Simulation summary

| Crystal | Space group | System | Method | Remark | Ionization potential [eV] | expt. |
|---|---|---|---|---|---|---|
| magnesium cadmium mercury sulfide MgCdHgS3 | #44 | (010)-oriented surface, 4.1 Å slab | r2SCAN | - | 6.11 | - |
| ordered Cd0.5Zn0.5S | - | (110) slab, t_film ≈ 10 Å, surface ∥ parent {21-30}_hex, Te replacing the outermost S | r2SCAN | - | 5.69 | - |
| AcFBrI | R3m | sheet, 1 layer | optB86b-vdW | doubtful | 6.78 | - |
| GeSSe | #25 | ultrathin sheet, 1 monolayer | HISS | doubtful | 5.48 | - |
| ordered WSe1.5Te0.5 | - | substitutional sulfur impurity at the selenium site (site 1 of 3) in a sheet, 5.56% S substitution | r2SCAN | doubtful | 5.33 | - |
| Cs2PtHgBr6 | I4/mmm | (100) surface, 15.6 Å film | r2SCAN | - | 5.87 | - |
| zinc-blende CdSe | F-43m | (110) surface, 6.5 Å film | PBEsol | - | 5.61 | CdSe (wurtzite, P63mc): ionisation energy = 6.62 eV ((110) face, photothreshold) |
| Mn3PtS8 | R-3m | sheet, 2 layers | r2SCAN+rVV10 | - | 6.20 | - |
| Sn3Zr2S7Se3 | #8 | ultrathin sheet, 2 layers thick | HSE06+D3 | - | 6.79 | - |
| tin oxide SnO2 | #227 | (001)-oriented surface, 4.5 Å slab | PBEsol | - | 6.45 | SnO2 (rutile, P42/mnm): ionisation energy = 8.5 eV |
| francium chromium selenide FrCrSe2 | - | (11-20) slab, around 8 Å in thickness, indices relative to the ordered structure's axes, outermost Fr exchanged for Cs | r2SCAN | - | 3.24 | - |
| Ba4SbTe2Br | #139 | (100)-oriented surface, 3.4 Å slab | SCAN | - | 3.14 | - |